Simulation summary

With SevenNet-l3i5 (machine-learned potential), we obtain for Cr₁₀MnCu (space group C2/m, no. 12) a heat of formation of 0.07 eV per atom.
In experiments on TaNO (P21/c), the volume is 10.76 Å³/atom (diffraction). With SevenNet-0 (machine-learned potential), we obtain for β-TaNO a volume per atom of 10.9 Å^3/atom.